Computed values

| crystal | symmetry | case | experiment | functional | result |
|---|---|---|---|---|---|
| B4OsRh3Yb2 | C2, no. 5 | no spin | - | r²SCAN | modulus of rigidity (G) 53 GPa; Young modulus 144 GPa |
| AsCr2O7 | P1, no. 1 | - | - | r2SCAN+U | volume increase of the Li-filled structure relative to the unfilled host -7.3 %; average open-circuit voltage (OCV) for Li insertion 3.58 V; mean binding energy of lithium atoms occupying interstitial voids 3.58 eV/atom; number of Li atoms inserted per formula unit 1; ΔE vs. competing phases (Li-filled host) 93 meV atom⁻¹ |
| Fe(OH)2F | Cc | - | - | r2SCAN+U | maximum altermagnetic spin splitting 0.39 eV; average AM spin splitting 0.061 eV; stabilization energy of the best altermagnetic state over the best non-altermagnetic state 52.9 meV per magnetic atom |
| Cu2Na2O11Si4 | P-1, no. 2 | - | volume 13.62 Å³/atom (298 K, diffraction) | r²SCAN | volume per atom 13.8 Å^3/atom |